With optB88-vdW, we obtain for MgZrCo in Cmcm a cell volume per atom of 18.4 Å³ per atom.
Calculations on rhombohedral VPbO2 in R-3m with HISS yield a theoretical bandgap energy of 0.00 eV.
With WC, we obtain for Y2CuGa in Fm-3m a lowest zone-center optical phonon frequency (negative if imaginary) of 74.36 1/cm.
With HSE06, we obtain for tetragonal HfV2In4 in I4/mmm an enthalpy of formation of 0.08 eV atom⁻¹.
With PBEsol, we obtain for tetragonal Ca2AgInTe4 in I-42m an enthalpy of formation of -0.74 eV atom⁻¹.
Calculations on orthorhombic Cs4Br2IClF4 in Amm2 with PBEsol yield a polycrystalline shear wave velocity of 1.249 km s⁻¹ and an elastic-constant Debye temperature TD of 133.6 K.
Calculations on trigonal InSnS3 in P-31m with r2SCAN+D3(BJ) yield a theoretical density of 4.459 g/cc, a mean distance to the closest neighbouring atom of 2.473 angstrom, a lattice parameter a of 6.498 angstrom, a lattice parameter c of 6.716 angstrom and an average nearest-neighbor distance at the 4-coordinate Sn site of 2.481 angstrom.
With PET-MAD-S 1.6+D3(BJ) (machine-learned potential), we obtain for rhombohedral ordered Cd0.75Zn0.25Te in R3m a cell volume per atom of 32.8 Å³ per atom.
Calculations on rock-salt MgSe in Fm-3m with PBEsol yield an enthalpy of formation of -1.27 eV atom⁻¹. In the lab, it shows a formation enthalpy of -272 kJ/mol, or -1.41 eV/atom (NaCl type (B1), 298 K).
With r2SCAN+rVV10, we obtain for NbVNi2 in Imma a cell volume per atom of 13.0 Å³ per atom.
With HSE06, we obtain for monoclinic ordered Si0.5Ge0.5 in P21 (-2% uniaxial strain parallel to [100]) a theoretical direct band gap of 1.427 eV.
With SevenNet-l3i5 (machine-learned potential), we obtain for hexagonal La2Cu2GeSn in P-6m2 a lowest zone-center optical phonon frequency (negative if imaginary) of -29.24 1/cm.
With rVV10, we obtain for InSbS3 in C2/m (+1% biaxial strain in the (100) plane, other dimensions held) an E(ε) − E(0) of 1.678 meV per atom and an average in-plane stress (tensile positive) of 1.037 GPa.
Calculations on stannite Cu2ZnSnS4 with PBEsol yield a theoretical bandgap energy of 0.00 eV.
With GAM, we obtain for ScRuNiGa in F-43m (on the lattice of ScRuNiAl) (remark: without LO-TO splitting) an ω_max(Γ) of 279 1/cm.
Calculations on tetragonal ordered CdS0.5Se0.5 in P-4m2 (+1.5% isotropic strain within the (110) plane) with PET-OMAD-S (machine-learned potential) yield a cell volume per atom of 26.6 Å³ per atom.
With PBEsol, we obtain for hexagonal SrAg5 in P6/mmm (-3% isotropic strain within the (11-20) plane) (remark: without LO-TO splitting) an ω_max(Γ) of 212 1/cm.
Calculations on PdTe2 in P-3m1 with rev-vdW-DF2 yield a cell volume per atom of 24.7 Å³ per atom. In the lab, it shows a volume of 23.90 Å³/atom (113 K, diffraction).
Calculations on tetragonal NaAgAl2S4 in I-4 (ε_biax = +2% in the (001) plane, all other strains zero) with HSE06 (remark: without LO-TO splitting) yield an ω_max(Γ) of 427 1/cm.
With LDA, we obtain for cubic ordered In0.75Ga0.25 in Pm-3m an enthalpy of formation of 0.06 eV atom⁻¹.
Calculations on orthorhombic KSnH in Ama2 (-2% isotropic strain within the (001) plane) with PET-OMAD-S (machine-learned potential) (remark: without LO-TO splitting) yield an ω_max(Γ) of 1452 1/cm.
With PBEsol, we obtain for orthorhombic SrAlGaPo4 in I222 a max. Γ phonon freq. (computed cell) of 278.6 1/cm and a ΔH_mix relative to SrAl2Po4 (I422) and SrGa2Po4 (I422) of 2.022 meV per atom.
With AM05, we obtain for LiLa2RuO6 in P21/c (remark: not the ground state) a largest local spin magnetic moment μ_spin of 1.420 μB. As measured, LiLa2RuO6 (P21/c) has an ordered moment of 2.2 μB (powder, for Ru, neutron diffraction).
Calculations on monoclinic In2AlPAs2 in Cm with PET-OMAD-S (machine-learned potential) yield an isotropic shear modulus μ (Hill approximation) of 29.25 GPa, a Young's modulus (Voigt–Reuss–Hill average) of 75.77 GPa, a polycrystalline Poisson's ratio ν (Hill average) of 0.295, a Vickers hardness predicted by an empirical model of 4.416 GPa, a polycrystalline longitudinal sound velocity of 4.592 km s⁻¹ and a polycrystalline shear wave velocity of 2.475 km s⁻¹.
Calculations on trigonal Pb5ZnSe2Te4 in P3m1 with HSE06 yield a theoretical direct band gap of 1.452 eV and a reciprocal of the direction-averaged inverse hole effective mass of 0.668 m_e.
With r2SCAN+rVV10, we obtain for tetradymite (Bi2Te2S) (shear strain of +1.12% between the [1-100] and [0001] directions) (remark: doubtful: the cell may not be fully relaxed; without LO-TO splitting) an ω_max(Γ) of 203 1/cm.
With r²SCAN, we obtain for orthorhombic ZrSn3O8 in Immm a cell volume per atom of 12.4 Å³ per atom.
With LDA, we obtain for tetragonal In2GaAsP2 in I-4m2 a theoretical direct band gap of 0.334 eV.
With vdW-DF2, we obtain for tetragonal BiSbO4 in I41/a a cell volume per atom of 15.4 Å³ per atom. In the lab, BiSbO4 (C2/c) shows a volume of 12.86 Å³/atom (293 K, diffraction).
With r2SCAN+rVV10, we obtain for cubic CTe in P213 a cell volume per atom of 19.1 Å³ per atom.
Calculations on rhombohedral NaTaN2 in R-3m with rSCAN yield an average electron effective mass of 0.61 m_e.
With PBEsol+D3(BJ), we obtain for antifluorite Li2Te in Fm-3m (remark: without LO-TO splitting) an ω_max(Γ) of 335 1/cm.